## tetragonal Mg₅Ni (P4/mmm, no. 123)
GGA-PBEsol results
ΔHf: -0.03 eV per atom

## inverse perovskite Sc₃AlC
SCAN+rVV10 results
DOS within ~0.2 eV of EF: 0.131 states/eV per atom

## MAX-phase Nb₂GaC, (0001)-plane biaxial strain: -0.75%
r²SCAN results
unit cell dimension a: 3.114 angstrom
lattice parameter c: 13.65 angstrom
mass per unit volume: 7.751 g/cc
average nearest-neighbor distance ⟨dNN⟩: 2.342 angstrom
min. C–1NN distance: 2.181 angstrom
longest C bond length in the first coordination shell: 2.181 angstrom
experiment: unstrained Nb2GaC (P63/mmc): a = 3.13, c = 13.56 Å, density 7.73 g/cm³ (theoretical density from lattice parameters)

## geikielite (MgTiO3) (R-3), -1.5% uniaxial strain along [0001]
r²SCAN results
V/N: 10.1 A^3/atom
experiment: unstrained MgTiO3 (R-3): volume 10.25 Å³/atom (diffraction)

## orthorhombic Cu₂ZnSiS₂Te₂ (Fmm2, no. 42)
PET-MAD-S 1.6+D3(BJ) (machine-learned potential) results
ΔHf: -0.42 eV per atom

## monoclinic BeSn₂ZnTe₄ (C2/m, no. 12)
r²SCAN results
mass per unit volume: 6.417 g/cc
average nearest-neighbor distance ⟨dNN⟩: 2.821 angstrom
unit cell dimension a: 14.21 angstrom
b lattice parameter: 4.225 angstrom
lattice parameter c: 7.203 angstrom
∠(a, c) of the conventional cell: 100.2 degrees

## trigonal Cd₃STe₂ (P3̄m1, no. 164)
vdW-DF-cx results
V/N: 24.9 A^3/atom

## rhombohedral In₄Se₃S (R3m, no. 160), (0001)-plane biaxial strain: +2%
r2SCAN+D3(BJ) results
remark: without LO-TO splitting
highest optical phonon frequency at Γ: 253 cm-1

## cubic KPN₂ (Fd3̄m, no. 227), same cell size and shape as RbPN₂
HSE06 results
calculated band gap Eg: 3.75 eV

## Ge2SSe2Te (P3m1)
r2SCAN+rVV10 results
remark: without LO-TO splitting
highest optical phonon frequency at Γ: 329 cm-1

## monoclinic Na₄AuIBrCl (P2/m, no. 10)
r2SCAN+D4 results
ΔHf: -1.42 eV per atom

## orthorhombic IrNiSi₂ (Pmm2, no. 25)
GGA-PBEsol results
bulk resistivity at room temperature: 24.1 uOhm cm